First-principles data

V7 W1 (space group I4/mmm, #139) was studied in DFT-PBEsol, where its volume per atom equals 13.3 Å3/atom.
Within DFT-HSE06, BaSrN2Cl (space group P-1) is found to have a volume per atom of 21.8 Å3/atom.
Within DFT-HSE06, ScAg4 (space group I4/m) is found to have a volume per atom of 18.1 Å3/atom. Experiment gives it a volume of 17.58 Å³/atom (diffraction).
Within DFT-PBEsol, Al3 Ga1 N3 P1 (space group Amm2, #38) (at a pressure of 5 GPa) is found to have a volume per atom of 12.4 Å3/atom.
Within mBEEF, Au2 Cd1 Sn1 (space group Fm-3m, #225) is found to have a volume per atom of 20.0 Å3/atom.
Zn2STe (space group P3m1) (+2% uniaxial strain along [11-20]) was studied in DFT-r2SCAN, where its volume per atom equals 24.2 Å3/atom.
Within DFT-r2SCAN, Mo1 S1 Se1 (space group Pnma, #62) is found to have a volume per atom of 17.7 Å3/atom.
TiW2MoSi8 (space group Pmmm) was studied in PET-OMat-S (machine-learned potential), where its volume per atom equals 13.7 Å3/atom.
wurtzite ZnTe (space group P63mc) (+1.5% uniaxial strain along [0001]) was studied in bond-order (force field), where its volume per atom equals 27.6 Å3/atom. When unstrained ZnTe (P63mc) is measured, the volume is 27.59 Å³/atom (diffraction).
Within PET-MAD-S 1.6 (machine-learned potential), ordered InP0.75As0.25 (space group P3m1, #156) is found to have a volume per atom of 26.4 Å3/atom.
In2Se (space group P-3m1) was studied in DFT (LDA), where its volume per atom equals 25.9 Å3/atom.
rhombohedral perovskite KNbO3 (uniaxially strained by +0.75% along [1-100]) was studied in DFT-r2SCAN (remark: doubtful: the cells may differ in a second way, such as a distortion that only some of them made, so their differences needn't come from the stated change), where its volume per atom equals 13.0 Å3/atom. Measurements on unstrained KNbO3 (P4mm) find a volume of 12.98 Å³/atom (diffraction).
Within DFT-PBEsol, ordered Zn0.5Hg0.5S0.5Se0.5 (space group Cc, #9) is found to have a volume per atom of 23.6 Å3/atom.
Mg2Cd3O5 (space group Imm2) was studied in DFT-r2SCAN, where its volume per atom equals 14.3 Å3/atom.
Within DFT (LDA), Al1 Ga1 Se5 (space group I-4, #82) (at a pressure of 2 GPa) is found to have a volume per atom of 22.2 Å3/atom.
Within DFT (LDA), Ge1 Sb2 Sc2 Te7 (space group P-3m1, #164) ((0001) in-plane biaxial strain of -1%) is found to have a volume per atom of 28.2 Å3/atom.
Within DFT-PBEsol, In2 N3 Sc1 (space group P3m1, #156) ((0001) in-plane biaxial strain of -1%) is found to have a volume per atom of 14.9 Å3/atom.
Within DFT-r2SCAN, Ge1 Li2 Mg1 S4 (space group I-4, #82) is found to have a volume per atom of 20.9 Å3/atom.
ordered CdBeS1.5Se0.5 (space group R3m, #160) (uniaxially strained by -0.5% along [1-100]) was studied in MACE-MPA-0 (machine-learned potential), where its volume per atom equals 20.8 Å3/atom.
Within DFT-PBEsol, In2 Mg2 O5 (space group R3m, #160) is found to have a volume per atom of 13.0 Å3/atom.
Within DFT-PBEsol, Ba3 Zn1 (space group P4/mmm, #123) is found to have a volume per atom of 44.3 Å3/atom.
MgBiSbF12 (space group P1) (+3% biaxial strain in the (001) plane) was studied in r2SCAN+D3(BJ), where its volume per atom equals 13.8 Å3/atom.
Within DFT-HSE06, N2 Sr3 (space group C2/m, #12) is found to have a volume per atom of 21.2 Å3/atom.
Within PBEsol0, B1 In1 N1 P1 (space group P3m1, #156) (at a pressure of 7.5 GPa) is found to have a volume per atom of 12.9 Å3/atom.
Within DFT-r2SCAN, ZrSi2C3 (space group Imm2) (+1.5% uniaxial strain along [010]) is found to have a volume per atom of 12.2 Å3/atom.
Within HSE06+D3, Li2HfCl6 (space group R-3) is found to have a volume per atom of 23.0 Å3/atom.
Ca1 I3 In1 (space group Cmcm, #63) was studied in SevenNet-l3i5 (machine-learned potential), where its volume per atom equals 43.5 Å3/atom.
BaZnO2 (space group R-3m) (at 1 GPa) was studied in DFT-r2SCAN, where its volume per atom equals 21.8 Å3/atom. In the lab, BaZnO2 (P3121) at ambient pressure shows a volume of 17.00 Å³/atom (diffraction).
Within DFT-PBEsol, Ba1 S1 (space group P6_3/mmc, #194) is found to have a volume per atom of 31.1 Å3/atom. In the lab, Ba1 S1 (Fm-3m) shows a volume of 32.58 Å³/atom (diffraction).
PtZnIn (space group F-43m) was studied in DFT-PBEsol, where its volume per atom equals 19.3 Å3/atom.
Within DFT-r2SCAN, Mg1 Ni1 Sc2 (space group P4/mmm, #123) is found to have a volume per atom of 19.5 Å3/atom.
La1 Pt2 Ti1 Zn1 (space group I-4m2, #119) was studied in OFR2, where its volume per atom equals 19.4 Å3/atom.